Within PET-MAD-S 1.6 (machine-learned potential), Mg2Hg4TeSSe4 (space group C2/m) (remark: without LO-TO splitting) is found to have a top optical phonon of 250 cm-1.

Within HSE06, the Au-Cu compound Au$_{3}$Cu$_{5}$ (space group Cmmm) (remark: without LO-TO splitting) is found to have a top optical phonon of 195 cm-1.

Within PET-MAD-S 1.6 (machine-learned potential), Au$_{2}$HgSiSSe$_{3}$ (space group Cm) (in the Ag$_{2}$HgSiSSe$_{3}$ lattice) (remark: without LO-TO splitting) is found to have a top optical phonon of 471 cm-1.

Within PBEsol, ordered Si$_{0.5}$Ge$_{0.5}$ (space group Amm2) (in the SiSn lattice) (remark: without LO-TO splitting) is found to have a top optical phonon of 346 cm-1. Experimentally, Si0.5Ge0.5 (diamond-type random alloy, Fd-3m) has a highest zone-centre phonon of 490 cm⁻¹ (film, 300 K, Raman scattering).

Within r2SCAN, CaCu$_{4}$P$_{2}$ (calcium copper phosphide) (space group R$\bar{3}$m) (in the CaCu$_{4}$As$_{2}$ lattice) (remark: without LO-TO splitting) is found to have a top optical phonon of 287 cm-1.

Within PET-OMAD-S (machine-learned potential), LaY$_{2}$NC$_{2}$ (space group P$\bar{3}$m1) (remark: without LO-TO splitting) is found to have a top optical phonon of 569 cm-1.

Within r2SCAN, K$_{2}$CaSn$_{2}$S$_{4}$ (potassium calcium tin sulfide) (space group C2/m) (+3.6% biaxial strain parallel to (100), zero out-of-plane strain) (remark: without LO-TO splitting) is found to have a top optical phonon of 308 cm-1.

zinc-blende BP (space group F-43m) was studied in SevenNet-0 (machine-learned potential) (remark: without LO-TO splitting), where its top optical phonon equals 574 cm-1. As measured, BP (F-43m) has a highest zone-centre phonon of 794 cm⁻¹ (zinc blende, 300 K, Raman scattering).

Within rVV10, LiCuHfBr$_{6}$ (lithium copper hafnium bromide) (space group R3) (applied [1$\bar{1}$00]–[0001] shear of +0.75%) (remark: without LO-TO splitting) is found to have a top optical phonon of 240 cm-1.

V$_{2}$O$_{5}$ (vanadium(V) oxide) (space group P$\bar{1}$) (+1% [100] uniaxial strain) was studied in PET-OMat-S+D3(BJ) (machine-learned potential) (remark: without LO-TO splitting), where its top optical phonon equals 983 cm-1. Experimentally, unstrained V2O5 (layered V2O5 (PDF 41-1426), Pmmn) has a highest zone-centre phonon of 996 cm⁻¹ (powder, operando Raman spectroscopy).

La6InAgZn4 (space group I4/mmm) (+2.4% uniaxial strain along [001], other dimensions held) was studied in PBEsol (remark: without LO-TO splitting), where its top optical phonon equals 131 cm-1.

Within r2SCAN+D3(BJ), wolframite-type scandium tantalate (+1% [100] uniaxial strain) (remark: without LO-TO splitting) is found to have a top optical phonon of 834 cm-1.

NbN (niobium nitride) (space group Pm$\bar{3}$m) was studied in SevenNet-0 (machine-learned potential) (remark: without LO-TO splitting), where its top optical phonon equals 250 cm-1.

CaMnCr$_{4}$Se$_{8}$ (calcium manganese chromium selenide) (space group F$\bar{4}$3m) (+1% [111] uniaxial strain) was studied in r2SCAN (remark: without LO-TO splitting), where its top optical phonon equals 287 cm-1.

CaMgSe$_{2}$ (calcium magnesium selenide) (space group P4/mmm) was studied in PET-MAD-S 1.6 (machine-learned potential) (remark: without LO-TO splitting), where its top optical phonon equals 240 cm-1.

Within r2SCAN+D3(BJ), PbCl$_{4}$ (lead(IV) chloride) (space group I$\bar{4}$2m) (remark: without LO-TO splitting) is found to have a top optical phonon of 331 cm-1.

SrPb2O2I2 (space group C2/m) (+3% biaxial strain in the (001) plane) was studied in r2SCAN+rVV10 (remark: without LO-TO splitting), where its top optical phonon equals 422 cm-1.

Ti$_{4}$AuSiC$_{2}$ (space group P$\bar{6}$m2) was studied in PBEsol (remark: without LO-TO splitting), where its top optical phonon equals 643 cm-1.

Within r2SCAN, KAgSiF6 (space group P312) (on the lattice of RbAgSiF6) (remark: without LO-TO splitting) is found to have a top optical phonon of 693 cm-1.

Lu$_{4}$SnN$_{2}$S (space group P$\bar{6}$m2) was studied in PBEsol (remark: without LO-TO splitting), where its top optical phonon equals 437 cm-1.

Within PBEsol, Sn$_{5}$GeSi$_{3}$C (space group Cm) (remark: without LO-TO splitting) is found to have a top optical phonon of 542 cm-1.

Within HSE06, SrMgO$_{2}$ (strontium magnesium oxide) (space group P3$_{1}$21) (remark: without LO-TO splitting) is found to have a top optical phonon of 656 cm-1.

Within PBEsol, InAlBP$_{3}$ (space group Cm) (remark: without LO-TO splitting) is found to have a top optical phonon of 685 cm-1.

rutile ruthenium(IV) oxide (biaxial ε$_{∥}$ = -1.5%, (110) plane) was studied in r2SCAN (remark: without LO-TO splitting), where its top optical phonon equals 749 cm-1. As measured, unstrained RuO2 (rutile, P42/mnm) has a highest zone-centre phonon of 716 cm⁻¹ (single crystal, B2g, highest of Raman-active modes only, Raman scattering).

WAl2 (space group Cmcm) (at 1.5 GPa) was studied in PBEsol (remark: without LO-TO splitting), where its top optical phonon equals 427 cm-1.

Within PBEsol, Ba$_{2}$GaSbO$_{6}$ (space group Fm$\bar{3}$m) (remark: without LO-TO splitting) is found to have a top optical phonon of 710 cm-1.

YNiAs (yttrium nickel arsenide) (space group P6$_{3}$/mmc) was studied in PBEsol (remark: without LO-TO splitting), where its top optical phonon equals 282 cm-1.

the Ta-Ru-Ir-Al compound TaRuIrAl (space group Pmmm) was studied in PBEsol (remark: without LO-TO splitting), where its top optical phonon equals 315 cm-1.

Within rVV10, SnSe2 (space group R-3m) (remark: without LO-TO splitting) is found to have a top optical phonon of 223 cm-1.

In6GaP4As3 (space group R3m) was studied in PBEsol (remark: without LO-TO splitting), where its top optical phonon equals 325 cm-1.

Within PET-OMat-S (machine-learned potential), Cu4TiSe4 (space group I-42m) (remark: without LO-TO splitting) is found to have a top optical phonon of 311 cm-1.

Within MACE-MPA-0 (machine-learned potential), HfMo$_{3}$N$_{4}$ (hafnium molybdenum nitride) (space group I4/mmm) (remark: without LO-TO splitting) is found to have a top optical phonon of 444 cm-1.